First-principles data

SrAl₂ZrO₆ in #121
functional: rSCAN
volume: 10 Å³/atom

LiNbO3-type magnesium metasilicate
functional: MACE-MPA-0 (machine-learned potential)
volume: 9 Å³/atom
expt.: MgSiO3 (Pbca): volume 10.39 Å³/atom (diffraction)

Ge2SeTe in Cm
functional: PET-OMat-S (machine-learned potential)
volume: 26 Å³/atom

PtCu4Al2 in R3m, -1.6% uniaxial strain along [0001]
functional: DFT-PBEsol
volume: 13 Å³/atom

wurtzite magnesium telluride in #186, +2.4% (0001) biaxial strain
functional: PET-MAD-S 1.6 (machine-learned potential)
volume: 35 Å³/atom
expt.: unstrained MgTe (P63mc): volume 33.00 Å³/atom (diffraction)

BeGeBi2 in P3m1
functional: PET-OMAD-S (machine-learned potential)
volume: 28 Å³/atom

hexagonal yttrium monoaluminate in #194
functional: DFT-PBEsol
volume: 12 Å³/atom
expt.: volume 12.34 Å³/atom (diffraction)

TaNbW2Te8 in P-6m2
functional: rev-vdW-DF2
volume: 26 Å³/atom

hexagonal Ni₂In in #194
functional: DFT-PBEsol
volume: 13 Å³/atom
expt.: volume 12.97 Å³/atom (diffraction)

GaAlSb₂ in #115, -3% (001) biaxial strain
functional: DFT-PBE
volume: 29 Å³/atom

In₂GaAlO₆ in #187, -2% (112̄0) biaxial strain
functional: DFT-PBEsol
volume: 11 Å³/atom

SnSiO₄ in #4, +4.5% uniaxial deformation along [010]
functional: MACE-MPA-0 (machine-learned potential)
remark: doubtful: it relaxed to a cell whose proportions differ from the given one's by over 8%
volume: 18 Å³/atom